Computed values

PBEsol gives La$_2$AlLuO$_6$ (Pm) (uniaxial strain ε = +1% along [001]) a lattice constant a of 5.833 Å, a lattice constant b of 3.835 Å, a lattice constant c of 7.794 Å, a density of 5.864 g/cm³, a mean distance to the nearest neighbour of 2.019 Å and a shortest distance from O to its first shell of neighbours of 1.769 Å. PBEsol predicts that Bi$_2$CF$_2$ (P$\bar{3}$m1) has a volume of 16.7 Å³ per atom. PET-MAD-S 1.6 (machine-learned potential) predicts that PbSn$_2$ZnS$_4$ (P4mm) has a lowest optical phonon at the zone centre (negative if imaginary) of -148.2 cm⁻¹. In experiments on unstrained BaO (NaCl structure, Fm-3m), the band gap is 3.98 eV (2 K, direct, at X). evGW0@r2SCAN predicts that B8 BaO (-2.4% (11$\bar{2}$0) biaxial strain, out-of-plane dimension fixed) has a calculated band gap of 3.93 eV. PBEsol gives Cs$_2$Na$_2$ZrSe$_4$ (C222) a calculated smallest direct gap of 2.524 eV. PET-OMat-S (machine-learned potential) predicts that Pt$_2$NiSn (P4/mmm) has a bulk modulus of 182 GPa. LDA predicts that Mo$_3$VS$_8$ (P$\bar{6}$m2) (P = 1.5 GPa) has a magnetic moment of 0.00 μB per atom. r²SCAN gives CaGaF$_5$ (Immm) a formation energy of -3.47 eV per atom. r²SCAN gives gamma-TaNO (ε$_{biax}$ = -1.6% in the (100) plane) (remark: doubtful) a hole mass (harmonic mean over directions) of 1.108 m_e. PBEsol gives CoCu (Pmma) (P = 20 GPa) a density of states within about 0.2 eV of the Fermi level of 0.921 states/eV per atom, a mean Fermi velocity of 2.723 10⁵ m/s, a spin polarisation near the Fermi level of -62.75 %, a shear modulus (Hill average) of 91.87 GPa, a Young's modulus (Hill average) of 249.2 GPa and a largest spin moment on one atom of 1.549 μB. LDA predicts that ordered PbS$_{0.5}$Te$_{0.5}$ (R3m) (R3m configuration, 38% heteroatomic pairs) (remark: doubtful: it includes the strain energy of another functional's geometry) has an energy relative to the R-3m order with 25% unlike pairs of -0.424 meV/atom. MS0 predicts that Zr3Rh2Cu (P4/mmm) has a calculated band gap of 0.00 eV. MGGAC gives SrCu$_3$Ge$_4$O$_{12}$ (Im$\bar{3}$) (ε$_{biax}$ = +2% in the (001) plane) a calculated band gap of 1.90 eV. MS-PBEl gives CaCrMnP2 (I-4m2) a density of states within about 0.2 eV of the Fermi level of 0.366 states/eV per atom, a spin polarisation near the Fermi level of 3.22 % and a largest spin moment on one atom of 1.931 μB. PBEsol gives BaPbCl$_4$ (P4/mmm) a lowest optical phonon at the zone centre (negative if imaginary) of 32.01 cm⁻¹, a mean electronic relative permittivity of 3.851, a long-wavelength refractive index (mean over directions) of 1.962 and a birefringence (extraordinary less ordinary index) of -0.039. rev-vdW-DF2 predicts that MnFeSe$_2$ (P$\bar{4}$m2) has a magnetic moment of 0.74 μB per atom. r²SCAN predicts that ZrNbRu2Co2 (Imm2) (on the lattice of TiNbRu2Co2) has a density of states within about 0.2 eV of the Fermi level of 1.041 states/eV per atom. Measurements on VPd3 (I4/mmm) find a shear modulus of 75.5 GPa (ultrasonic sound velocities at 10 MHz). r²SCAN predicts that VPd3 (P63/mmc) has a density of states within about 0.2 eV of the Fermi level of 0.686 states/eV per atom, a spin polarisation near the Fermi level of 61.14 %, a shear modulus (Hill average) of 61.79 GPa, a Young's modulus (Hill average) of 166.0 GPa, an elastic constant C11 of 266.6 GPa and an elastic constant C12 of 127.0 GPa. r²SCAN gives CeSb$_5$ (C2/m) a volume of 28.5 Å³ per atom. BEEF-vdW predicts that La3SnN2 (I4/mmm) (at 2 GPa) has a volume of 24.3 Å³ per atom. HSE06 predicts that an atomically thin sheet of ordered ScSbS$_{0.5}$Te$_{2.5}$ (remark: doubtful) has an ionization energy of 5.29 eV. MS1 gives C$_5$H$_5$NO (P4$_1$2$_1$2) (P = 4 GPa) a hole mass (harmonic mean over directions) of 2.793 m_e. GW (G0W0@PBE) predicts that C$_{14}$H$_8$Se$_2$ (P2$_1$/c) (P = 3 GPa) has a calculated smallest direct gap of 3.781 eV. HSE06 predicts that TiW$_6$Al (R$\bar{3}$m) has a lowest optical phonon at the zone centre (negative if imaginary) of 101.9 cm⁻¹.